Simulation summary

r2SCAN predicts that rhombohedral MgMnIn$_4$S$_8$ (R3m) (at 300 K) has a phonon thermal conductivity of 5.2 W/(m·K), an isotope-pure lattice thermal conductivity (LTC) of 5.2 W/(m·K), a polycrystalline lattice thermal conductivity (100 nm grain size) of 2.3 W/(m·K), a lattice thermal diffusivity α$_L$ of 3.0 mm²/s, an isochoric heat capacity per unit volume of 1.70 MJ/(m³ K) and a heat-capacity-weighted anharmonic phonon linewidth as a percentage of frequency of 2.3.

r2SCAN+rVV10 predicts that orthorhombic BiCuS$_2$ (Pnma) (at 300 K) has a phononic part of the thermal conductivity for heat flow along the crystallographic a axis of 2.7 W/(m·K), a lattice thermal conductivity along the b axis of 4.3 W/(m·K) and a lattice thermal conductivity along the c axis of 1.8 W/(m·K). In experiments on it, the thermal conductivity is 0.5 W/(m K) (300 K).

r2SCAN gives tetragonal Mg$_2$CdZn$_2$S$_5$ (I$\bar{4}$m2) (at 300 K) a phonon thermal conductivity of 9.4 W/(m·K), an isotope-pure lattice thermal conductivity (LTC) of 9.7 W/(m·K), a polycrystalline lattice thermal conductivity (100 nm grain size) of 4.7 W/(m·K), a lattice thermal diffusivity α$_L$ of 5.5 mm²/s, an isochoric heat capacity per unit volume of 1.70 MJ/(m³ K) and a heat-capacity-weighted anharmonic phonon linewidth as a percentage of frequency of 1.4.

r2SCAN+rVV10 gives monoclinic Cd$_2$Sn$_2$AsP$_3$ (C2) (at 600 K) a phonon thermal conductivity of 5.1 W/(m·K), an isotope-pure lattice thermal conductivity (LTC) of 5.1 W/(m·K), a polycrystalline lattice thermal conductivity (100 nm grain size) of 2.5 W/(m·K), a lattice thermal diffusivity α$_L$ of 3.2 mm²/s, an isochoric heat capacity per unit volume of 1.57 MJ/(m³ K) and a heat-capacity-weighted anharmonic phonon linewidth as a percentage of frequency of 2.2.

r2SCAN+rVV10 predicts that monoclinic IrSbS$_4$ (C2/m) (at 600 K) has a phonon thermal conductivity of 13 W/(m·K), an isotope-pure lattice thermal conductivity (LTC) of 14 W/(m·K), a polycrystalline lattice thermal conductivity (100 nm grain size) of 8.4 W/(m·K), a lattice thermal diffusivity α$_L$ of 7.0 mm²/s, an isochoric heat capacity per unit volume of 1.92 MJ/(m³ K) and a heat-capacity-weighted anharmonic phonon linewidth as a percentage of frequency of 1.3.

r2SCAN+rVV10 predicts that La2Se3 (Pnma) (at 600 K) has a phononic part of the thermal conductivity for heat flow along the crystallographic a axis of 1.2 W/(m·K), a lattice thermal conductivity along the b axis of 1.6 W/(m·K) and a lattice thermal conductivity along the c axis of 1.1 W/(m·K).

r2SCAN predicts that CaGeSeO6 (P312) (at 600 K) has a phonon thermal conductivity of 6.5 W/(m·K), an isotope-pure lattice thermal conductivity (LTC) of 6.5 W/(m·K), a polycrystalline lattice thermal conductivity (100 nm grain size) of 5.1 W/(m·K), a lattice thermal diffusivity α$_L$ of 2.0 mm²/s, an isochoric heat capacity per unit volume of 3.22 MJ/(m³ K) and a heat-capacity-weighted anharmonic phonon linewidth as a percentage of frequency of 2.1.

r2SCAN predicts that Ni7PtSi8 (P-1) (at 600 K) (remark: metallic, and in good metals electrons carry most of the heat; the lattice part leaves out scattering by electrons, so may be too high) has a phononic part of the thermal conductivity for heat flow along the crystallographic a axis of 2.6 W/(m·K), a lattice thermal conductivity along the b axis of 2.6 W/(m·K) and a lattice thermal conductivity along the c axis of 2.4 W/(m·K).